In experiments on AgNbO3 (Pbcm), the band gap is 2.8 eV (polycrystal, UV-vis absorption). r2SCANh predicts that AgNbO₃ (R3̄) has a calculated band gap of 3.5 eV.